When tetragonal LaAgF$_4$ (space group P4/mmm) is calculated with DFT (PBEsol), the calculated band gap is 2.65 eV.

When tetragonal CoPt$_3$Al$_{12}$ (space group P4/mmm) (-0.75% biaxial strain in the (001) plane) is calculated with DFT (PBEsol), the calculated band gap is 0.00 eV.

We ran HSEsol on rhombohedral LiLa$_2$FeO$_6$ (space group R$\bar{3}$) (-1% biaxial strain in the (11-20) plane) (remark: not the ground state) and found that its calculated band gap is 2.50 eV.

When cubic Rb$_2$LiPF$_6$ (space group Fm$\bar{3}$m) is calculated with HSE06 hybrid DFT, the calculated band gap is 5.38 eV.

We ran HSE06 hybrid DFT on FeCo3Ru4Ni6 (space group Pm) (remark: doubtful: the cell isn't fully relaxed) and found that its calculated band gap is 0.00 eV.

We ran mBEEF on trigonal SnPt$_2$SSe$_5$ (space group P3m1) and found that its calculated band gap is 0.00 eV.

Experimentally, NpO2 (Fm-3m) has a band gap of 2.85 eV (film, 295 K, optical absorption). When cubic NpO$_2$ (space group Fm$\bar{3}$m) is calculated with r2SCAN-L, the calculated band gap is 0.45 eV.

We ran r2SCAN+D3(BJ) on Sr4Se3 (space group R-3m) and found that its calculated band gap is 0.00 eV.

We ran HSE06 hybrid DFT on trigonal CsGeBiI$_6$ (space group P$\bar{3}$1c) and found that its calculated band gap is 3.10 eV.

We ran r2SCANh on orthorhombic Br (space group Cmce) (at 1 GPa) and found that its calculated band gap is 2.58 eV.

We ran mBEEF on cubic NiHf (space group Pm$\bar{3}$m) (on the lattice of NiTi) and found that its calculated band gap is 0.00 eV.

When triclinic C$_{11}$H$_{15}$CuCl$_2$N$_2$O$_2$ (space group P1) is calculated with DD-PBE0, the calculated band gap is 2.55 eV.

Experimentally, MnC2N2S2 (C2/m) has a band gap of 4.2 eV (powder, diffuse reflectance). We ran B3PW91 on MnC2N2S2 (space group C2/m) (spins parallel) and found that its calculated band gap is 3.38 eV.

We ran DD-r2SCANH on trigonal BaBiSbO$_6$ (space group P312) (on the lattice of BaBiAsO6) and found that its calculated band gap is 4.98 eV.

We ran DFT (PBEsol) on monoclinic InGa$_5$Al$_2$As$_8$ (space group C2) (at 1.5 GPa) and found that its calculated band gap is 0.70 eV.

We ran HSE06+D3(BJ) on rhombohedral NpO$_2$F$_2$ (space group R$\bar{3}$m) and found that its calculated band gap is 3.45 eV.

When orthorhombic MgHg$_3$Se$_2$Te$_2$ (space group Cmm2) is calculated with TPSS (remark: doubtful: the gap is so narrow that the bands may be crossed or inverted), the calculated band gap is 0.09 eV.

We ran HSE06+D3(BJ) on monoclinic Sn$_2$H$_2$Cl$_4$ (space group P2$_1$/c) and found that its calculated band gap is 4.41 eV.

When C36H30Te6 (space group P-1) is calculated with r2SCAN meta-GGA, the calculated band gap is 1.20 eV.

When cubic Cs$_3$SF (space group Pm$\bar{3}$m) is calculated with DSH, the calculated band gap is 3.93 eV.

We ran HSE06+D3 on rhombohedral COS (space group R3m) (at 8 GPa) and found that its calculated band gap is 5.11 eV.

We ran r2SCAN meta-GGA on YCuSnS3 (space group P21/m, #11) (-1.5% (001) biaxial strain) and found that its calculated band gap is 1.55 eV.

We ran HSE06 hybrid DFT on orthorhombic NbNi$_2$Al$_8$ (space group Immm) (+4.5% biaxial strain in the (100) plane) and found that its calculated band gap is 0.00 eV.

We ran DFT (PBEsol) on AuGaSnSe4 (space group I-4) and found that its calculated band gap is 0.15 eV.

When InBi2Se4 (space group R-3m) is calculated with HSE06 hybrid DFT, the calculated band gap is 0.00 eV.

We ran HSE06 hybrid DFT on BaEr2CoO5 (space group Immm) (remark: doubtful) and found that its calculated band gap is 2.05 eV.

When Hf4C3S (space group Cmmm) is calculated with HSE06 hybrid DFT, the calculated band gap is 0.00 eV.

We ran TASK on orthorhombic CuSnZn$_2$O$_4$ (space group Imm2) (at 2 GPa) and found that its calculated band gap is 0.00 eV.

We ran HSE06 hybrid DFT on monoclinic CsVAs$_2$O$_7$ (space group C2) and found that its calculated band gap is 3.29 eV.

Measurements on Xe (Fm-3m) at ambient pressure find an optical gap of 8.37 eV (n=1 exciton in vacuum-ultraviolet absorption). We ran DD-RSH-CAM on hexagonal Xe (space group P6$_3$/mmc) (at 4 GPa) and found that its calculated band gap is 9.46 eV.

We ran vdW-DF-cx on NaAu3ZrTe4 (space group P-42m) and found that its calculated band gap is 0.49 eV.

We ran HSE06 hybrid DFT on triclinic FeGe$_2$F$_6$ (space group P$\bar{1}$) (-2% biaxial strain in the (001) plane) and found that its calculated band gap is 3.35 eV.